At the HSE06 hybrid DFT level, a (100) film of NiAl2 (about 8 Å thick ({100} on the underlying tetragonal axes)) (remark: doubtful) shows an electron work function of 4.62 eV.
According to r2SCAN meta-GGA, the (101) tetragonal LaTiSb2 surface (P4/nmm, #129) (11.9 Å film) has a surface energy per unit area of 0.98 J/m^2.
At the DD-RSH-CAM level, Si substituting for Sn in ilmenite CdSnO3 (R-3) (1 in 8) shows a calculated width of the largest electronic gap close to EF of 3.966 eV and a calculated HOMO-LUMO gap of 3.966 eV. Measurements on undoped CdSnO3 (ilmenite, R-3) find a band gap of 3.07 eV.
At the mBEEF level, Ti(V) (site 3 of 3) in trigonal HfV3In2C2 (P3m1, #156) (1 in 12) shows an average DOS within approximately ±0.4 eV of the Fermi level of 0.590 states/eV per atom.
At the HSE06 hybrid DFT level, B(C) (next to 2 Nb and 2 Si) in monoclinic NbSi2C3 (Cm, #8) (1 in 15) shows an average DOS within approximately ±0.4 eV of the Fermi level of 0.212 states/eV per atom.
According to SOGGA11, Te substituting for S (site 1 of 2) in Cu2CdSiS3Se (Cm) (1 in 12) has a calculated width of the largest electronic gap close to EF of 0.719 eV and a calculated HOMO-LUMO gap of 0.719 eV.
At the MACE-MPA-0 (machine-learned potential) level, the (010) surface of SrS2 (C2/c) (11.2 Å film) shows a surface energy per unit area of 0.73 J/m^2.
At the DFT-LDA level, the (100) tetragonal Y4Al2O surface (I4/mmm, #139) (6.8 Å film) shows a calculated Eg of 0.00 eV.
According to HSE06 hybrid DFT, the (10-10) hexagonal FePt5 surface (P-62m, #189) (8.2 Å film) has a calculated Eg of 0.00 eV.
According to r2SCAN meta-GGA, trigonal TaNb3VN5 (P3m1, #156) has an average DOS within approximately ±0.4 eV of the Fermi level of 0.146 states/eV per atom.
According to r²SCAN+D4, the (100) tetragonal In2AlPSb2 surface (I-4m2, #119) (8.8 Å film) has an E_vac − E_CBM of 3.86 eV.
At the DFT (PBEsol) level, Ta(U) in rhombohedral Ba3UAgS6 (R-3c, #167) (1 in 4) shows an energy of substitution of 1.18 eV.
At the PBEsol+DMFT level, NbSeBr3 (P2/c) shows a long-time d-shell moment in the paramagnet (maximum over sites) of 0.000 μ_B and a largest unscreened (instantaneous) d-shell local moment of 1.581 μ_B.
According to HSE12, V(Se)⁰ (site 2 of 3) in a sheet of Hf2SSe3 (36-atom cell) has a largest on-site spin moment of 0.224 μ_B.
At the r2SCAN meta-GGA level, Ta(Ti) in tetragonal Ti2Ni2Ag (P4/mbm, #127) (1 in 12) shows an average DOS within approximately ±0.4 eV of the Fermi level of 0.753 states/eV per atom.
At the DFT (PBEsol) level, a neutral U-on-Ru antisite in URuGa5 (P4/mmm) (28-atom cell) (remark: doubtful) shows an average outward breathing displacement of the defect's nearest neighbours of 0.249 Å and a largest displacement magnitude among host-lattice atoms of 0.487 Å.
At the r²SCAN+D3(BJ) level, the (100) surface of CaRh2GeP (I4mm) (10.1 Å film) shows an average DOS within approximately ±0.2 eV of the Fermi level of 0.498 states/eV per atom.
According to PET-OMAD-S (machine-learned potential), N(C) (site 6 of 6) in trigonal Ta2NbSi3C6 (P3m1, #156) (1 in 24) has an energy of substitution of -1.30 eV.
According to r2SCAN meta-GGA, a neutral Cl interstitial in AgTl2CrCl6 (C2/m) (30-atom cell) has a net spin magnetisation per cell of 8 μ_B and a largest on-site spin moment of 2.742 μ_B.
At the HSE06 hybrid DFT level, wurtsalt ZnZrN2 (P3m1) shows a calculated Eg (direct) of 3.958 eV.
According to HISS, the (110) surface of Ta2VFe (Fm-3m) (8.7 Å film) (remark: doubtful: it includes the strain energy of another functional's geometry) has a surface energy per unit area of 2.92 J/m^2.
At the r²SCAN+rVV10 level, C38-type manganese aluminum germanide shows an average DOS within approximately ±0.4 eV of the Fermi level of 0.335 states/eV per atom, a degree of spin polarisation around EF of 33.76 % and a largest on-site spin moment of 2.592 μ_B. In the lab, it shows an ordered moment of 1.4 μB (powder, for Mn, neutron diffraction).
According to HSE06 hybrid DFT, P(Sn)⁰ in tetragonal BaPd4SnP2 (P4/mmm, #123) (32-atom cell) has an average DOS within approximately ±0.4 eV of the Fermi level of 0.453 states/eV per atom.
According to DFT (PBEsol), orthorhombic CoPTe (Pbca, #61) has an average volume per atom of 16.3 Å³ per atom.